{"compound": "fluorite-type AuIn2", "method": "B3LYP", "elastic stiffness coefficient c33 [GPa]": 60.6, "elastic stiffness coefficient c44 [GPa]": 17.1, "elastic stiffness coefficient c66 [GPa]": 17.1}
{"compound": "Au", "space_group": "Fm-3m", "method": "AM05", "elastic stiffness coefficient c33 [GPa]": 191, "elastic stiffness coefficient c44 [GPa]": 37.2, "elastic stiffness coefficient c66 [GPa]": 37.2, "experiment": "C44 42 GPa (fcc, 298 K)"}
{"compound": "rock-salt silver bromide", "method": "SCAN", "elastic stiffness coefficient c33 [GPa]": 67.8, "elastic stiffness coefficient c44 [GPa]": 8.4, "elastic stiffness coefficient c66 [GPa]": 8.4, "experiment": "C44 7.2 GPa (bromyrite, single crystal, 299 K)"}
{"compound": "CoBr2", "space_group": "P-3m1", "method": "r2SCAN", "elastic stiffness coefficient c33 [GPa]": 20.1, "elastic stiffness coefficient c44 [GPa]": 2.4}
{"compound": "Bi12GeO20", "space_group": "I23, no. 197", "method": "PBE+D3", "elastic stiffness coefficient c33 [GPa]": 122, "elastic stiffness coefficient c44 [GPa]": 26.5, "elastic stiffness coefficient c66 [GPa]": 26.5, "experiment": "C44 25.52 GPa (single crystal, 300 K)"}
{"compound": "wurtzite InN", "space_group": "P63mc", "method": "AM05", "elastic stiffness coefficient c33 [GPa]": 220, "elastic stiffness coefficient c44 [GPa]": 49.3, "elastic stiffness coefficient c66 [GPa]": 55.9, "experiment": "InN (P63mc): C33 265 GPa (film, grazing-incidence inelastic x-ray scattering), C44 55 GPa (film, grazing-incidence inelastic x-ray scattering), C66 58 GPa (film, grazing-incidence inelastic x-ray scattering)"}
{"compound": "zirconium dodecaboride", "space_group": "Fm-3m, no. 225", "method": "r2SCAN+D4", "elastic stiffness coefficient c33 [GPa]": 456, "elastic stiffness coefficient c44 [GPa]": 272, "elastic stiffness coefficient c66 [GPa]": 272, "experiment": "C44 265 GPa (low-temperature measurement)"}
{"compound": "B2 TiCo", "space_group": "Pm-3m, no. 221", "method": "r2SCAN+D4", "elastic stiffness coefficient c33 [GPa]": 281, "elastic stiffness coefficient c44 [GPa]": 92.4, "elastic stiffness coefficient c66 [GPa]": 92.4, "experiment": "C44 68 GPa (rectangular parallelepiped resonance)"}